{"compound": "MnGaSn", "space_group": "P4/nmm", "method": "MACE-MPA-0 (machine-learned potential)", "formation enthalpy [eV/atom]": -0.07}
{"compound": "SrZrO3", "space_group": "Imma, No. 74", "observed": "SrZrO3 (orthorhombic perovskite, Pnma): formation enthalpy -1768 kJ/mol (powder, 298.15 K, emf third-law analysis combined with binary oxide data)", "method": "LDA", "remark": "doubtful: it includes the strain energy of another functional's geometry", "formation enthalpy [eV/atom]": -3.68}
{"compound": "tetragonal MoO2", "system": "O_i^0, supercell size: 24 atoms", "method": "PBE", "remark": "doubtful", "electronic DOS in a window of about ±0.4 eV centered on the Fermi energy [states/eV per atom]": 0.525, "spin polarization P close to the Fermi level [%]": 5.36, "total spin magnetic moment of the cell [μ_B]": 0.990, "highest spin magnetic moment among all atomic sites [μ_B]": 0.635}
{"compound": "InAl2GaAs3Sb (010) surface", "space_group": "Cm, No. 8", "system": "4.2 Å slab", "method": "PBE0@PBE", "calculated smallest valence-to-conduction band gap at the same k-point [eV]": 3.067}
{"compound": "Sn2ZrPtS8", "system": "2D sheet", "method": "HSE03", "calculated bandgap energy [eV]": 1.70}
{"compound": "TaNbC", "space_group": "P3m1", "system": "(11-20) surface, 7.8 Å film", "method": "PBE", "work function Φ [eV]": 3.49}
{"compound": "ordered Ga0.5Al0.5P", "space_group": "P-4m2, No. 115", "system": "Al_Ga^0, 32-atom supercell, referenced to the pure elements", "method": "PET-MAD-S 1.6 (machine-learned potential)", "formation energy [eV]": -0.44}
{"compound": "Ge2Si5C5", "space_group": "Cm, No. 8", "method": "r2SCAN", "cell parameter a [Å]": 15.40, "lattice parameter b [Å]": 2.959, "unit-cell edge length c [Å]": 10.02, "density ρ [g/cm^3]": 3.075, "average nearest-neighbour interatomic distance [Å]": 1.833, "interaxial angle β in the conventional cell [°]": 125.1}
{"compound": "SrAuSi3", "space_group": "I4mm", "system": "Al substituting for Si (5-fold site), 1 in 15", "method": "PBEsol", "substitutional energy [eV]": 0.08}
{"compound": "Fe2AsCl", "space_group": "P4mm, No. 99", "system": "2D sheet, thickness of 2 layers", "method": "rev-vdW-DF2", "electronic DOS in a window of about ±0.2 eV centered on the Fermi energy [states/eV per atom]": 0.511, "spin polarization P close to the Fermi level [%]": 30.95, "highest spin magnetic moment among all atomic sites [μ_B]": 2.291}
{"compound": "ZnAl2O4 spinel", "space_group": "Fd-3m, No. 227", "system": "In_Al, 1 in every 8 substituted", "method": "rev-vdW-DF2", "remark": "doubtful: it includes the strain energy of another functional's geometry", "substitutional energy [eV]": 4.92}
{"compound": "NaFeO2", "space_group": "C2/m, No. 12", "system": "Pb_Na, 1 in every 8 substituted", "method": "LDA+U", "remark": "doubtful: the moment doesn't fit the electron count, so bands are partly filled on this k-mesh", "total spin magnetic moment of the cell [μ_B]": 0.746, "highest spin magnetic moment among all atomic sites [μ_B]": 4.162}
{"compound": "Bi4Te2Se", "space_group": "R-3m", "method": "SevenNet-0 (machine-learned potential)", "elastic stiffness constant C44 [GPa]": 6.30, "ν_VRH": 0.358, "longitudinal wave velocity of the polycrystalline aggregate [km s⁻¹]": 2.091, "aggregate shear-wave velocity VS [km s⁻¹]": 0.983, "θD from the mean sound velocity [K]": 101.0}
{"compound": "TiMo2", "space_group": "Fmmm, No. 69", "method": "r²SCAN+rVV10", "electronic DOS in a window of about ±0.2 eV centered on the Fermi energy [states/eV per atom]": 0.974, "mean Fermi velocity ⟨vF⟩ [10⁵ m/s]": 4.737}
{"compound": "LaTaO4", "space_group": "I-4m2, No. 119", "observed": "LaTaO4 (Cmc21): volume 13.61 Å³/atom (diffraction)", "method": "PBEsol", "average volume per atom [Å^3/atom]": 16.0}
{"compound": "ordered Cs0.5Rb0.5", "system": "thin film exposing the (010) face, thickness ≈ 13 Å, indices referred to the ordered cell, Ba substituted for the outermost Cs", "method": "PW91", "work function Φ [eV]": 2.20}